{"formula": "Ti3TlN", "sg": "Pm-3m", "xc": "PBE", "mean atomic volume [Å3/atom]": 14.9}
{"formula": "SrCs2Br2Cl2", "sg": "I212121, #24", "xc": "r²SCAN+rVV10", "mean atomic volume [Å3/atom]": 36.1}
{"formula": "Be3B11C2", "sg": "Cm, #8", "xc": "r2SCAN", "mean atomic volume [Å3/atom]": 7.2}
{"formula": "AuPtLa2", "sg": "Amm2, #38", "xc": "r2SCAN", "mean atomic volume [Å3/atom]": 26.5}
{"formula": "Hg2BaF6", "sg": "I4/mmm, #139", "xc": "r2SCAN", "mean atomic volume [Å3/atom]": 15.9}
{"formula": "Ag3Pd2Mg4Gd", "sg": "I4/m, #87", "xc": "r2SCAN", "mean atomic volume [Å3/atom]": 18.5}
{"formula": "cobalt(III) oxide hydroxide (CoO(OH))", "sg": "R3m, #160", "xc": "r²SCAN+rVV10", "mean atomic volume [Å3/atom]": 7.6, "experiment": "CoO(OH) (P63/mmc): volume = 7.77 Å³/atom (diffraction)"}
{"formula": "SrSeO3", "sg": "P21/c", "xc": "PBE", "mean atomic volume [Å3/atom]": 17.2, "experiment": "SrSeO3 (P21/m): volume = 15.29 Å³/atom (295 K, diffraction)"}
{"formula": "PbGaLi5", "sg": "R3m, #160", "xc": "r2SCAN", "mean atomic volume [Å3/atom]": 17.3}
{"formula": "HfRb2Br6", "sg": "P-3m1, #164", "xc": "r²SCAN+rVV10", "mean atomic volume [Å3/atom]": 32.5}
{"formula": "CoTiVS4", "sg": "Imma", "xc": "r2SCAN", "mean atomic volume [Å3/atom]": 17.8}
{"formula": "ReCsH7", "sg": "P4/mmm, #123", "xc": "r2SCAN", "mean atomic volume [Å3/atom]": 13.8}
{"formula": "Cd3Y", "sg": "Fm-3m, #225", "xc": "r2SCAN", "mean atomic volume [Å3/atom]": 22.7, "experiment": "volume = 25.45 Å³/atom (diffraction)"}
{"formula": "Eu3AsBr3", "sg": "Pm-3m", "xc": "r²SCAN+rVV10", "mean atomic volume [Å3/atom]": 32.1}
{"formula": "V2LiO4 spinel", "xc": "r²SCAN+U", "mean atomic volume [Å3/atom]": 10.0, "experiment": "volume = 10.00 Å³/atom (295 K, diffraction)"}
{"formula": "CsPbO4C", "sg": "P1, #1", "xc": "r2SCAN", "mean atomic volume [Å3/atom]": 17.3}
{"formula": "Pd2SrO4", "sg": "I41/a, #88", "xc": "r2SCAN", "mean atomic volume [Å3/atom]": 13.3}
{"formula": "Al2Na2As2O7", "sg": "P-3m1, #164", "xc": "r²SCAN+rVV10", "mean atomic volume [Å3/atom]": 14.7}
{"formula": "BiMg2O6P", "sg": "Cmcm, #63", "xc": "r²SCAN+rVV10", "mean atomic volume [Å3/atom]": 12.2, "experiment": "BiMg2O6P (Pnma): volume = 12.25 Å³/atom (diffraction)"}
{"formula": "Mn2FeNbO6", "sg": "R3", "xc": "r²SCAN+U", "mean atomic volume [Å3/atom]": 11.2}
{"formula": "Ga3Be4Mn5", "sg": "P4/mmm, #123", "xc": "r²SCAN+rVV10", "mean atomic volume [Å3/atom]": 11.3}
{"formula": "P2NH3I4", "sg": "P1", "xc": "r²SCAN+D4", "mean atomic volume [Å3/atom]": 27.4}
{"formula": "CuLiGe3Te4", "sg": "P3m1, #156", "xc": "r²SCAN+D4", "mean atomic volume [Å3/atom]": 27.5}
{"formula": "Ca2EuMg2", "sg": "P42/mnm", "xc": "PBE", "mean atomic volume [Å3/atom]": 34.8}